Calculated properties

[HSE06+D3] C4H6I2N2Zn (Cmcm), at 4 GPa: theoretical minimum direct energy gap = 4.622 eV
[r²SCAN] SnCd6Se5Te2 (#160): theoretical minimum direct energy gap = 0.857 eV
[HSE06] In2GaAlS4 (#82): theoretical minimum direct energy gap = 2.538 eV
[HSE06] fergusonite LuNbO4 (C2/c), -1% uniaxial strain along [010]: theoretical minimum direct energy gap = 5.426 eV, direction-averaged hole mass mh (harmonic mean) = 1.690 mₑ, strain energy per atom = 0.792 meV per atom, σ (uniaxial, tension positive) = -2.157 GPa
[HSE06] BaSiH6 (#225): theoretical minimum direct energy gap = 4.233 eV
[M06-SX] Cd5HgS3Te3 (#8), +1.6% biaxial strain in the (001) plane, other dimensions held: theoretical minimum direct energy gap = 1.116 eV
[evGW0@r2SCAN] CsNa2P (#225): theoretical minimum direct energy gap = 2.252 eV
[r²SCAN] Zn3P2O8 (P-1), -2.25% uniaxial strain along [010], other dimensions held: theoretical minimum direct energy gap = 4.305 eV
[r²SCAN] Ba6ZrO8 (#225): theoretical minimum direct energy gap = 3.028 eV
[HSE03] TiO2-II (Pbcn): theoretical minimum direct energy gap = 3.927 eV [experimental value: TiO2 (anatase, I41/amd): smallest direct gap = 3.98 eV (experiment quoted from earlier work)]
[PBEsol] TiCoBi (#216): theoretical minimum direct energy gap = 1.625 eV
[GW (G₀W₀@r2SCAN)] Cd6S2Se3Te (#8): theoretical minimum direct energy gap = 1.299 eV